Crystal  Space group  Case  Functional  Remark  Result  measured
Pb2ZrTiO6  Pmm2  -0.8% biaxial strain in the (001) plane  GGA-PBEsol  -  cell volume per atom 13.6 Å³/atom  -
tantalum(V) oxide  Cmmm  uniaxial [001] strain of +4.5%, laterally clamped  HSE06@PBE  -  calculated minimum direct energy gap 4.037 eV  unstrained Ta2O5 (Amm2): band gap 4.0 eV (powder, diffuse reflectance)
Bi2FeAlO6  R3  -  HSEsol  not the ground state  net magnetization 0.50 Bohr magnetons per atom  -
SrAl2ZrO6  R32  at 12 GPa  GGA-PBE  -  cell volume per atom 9.8 Å³/atom  -
ordered WTe1.5S0.5  -  two-dimensional (2D) nanosheet  GGA-PBEsol  doubtful  IP 4.65 eV  -
WMoTe4  -  sheet, -0.8% biaxial strain in its plane  PET-OMat-S (machine-learned potential)  -  strain energy E_s 1.587 meV atom⁻¹; average in-plane stress (tensile positive) -0.875 N/m  -
niobium digermanide  Pnma  -  r²SCAN  -  calculated electronic band gap 0.00 eV  NbGe2 (P6222): band gap 0 eV (a metal, no gap)
MnFePdNi5  P4/mmm  -  PET-OMat-S (machine-learned potential)  without LO-TO splitting  highest Γ-point phonon frequency 271 cm^-1  -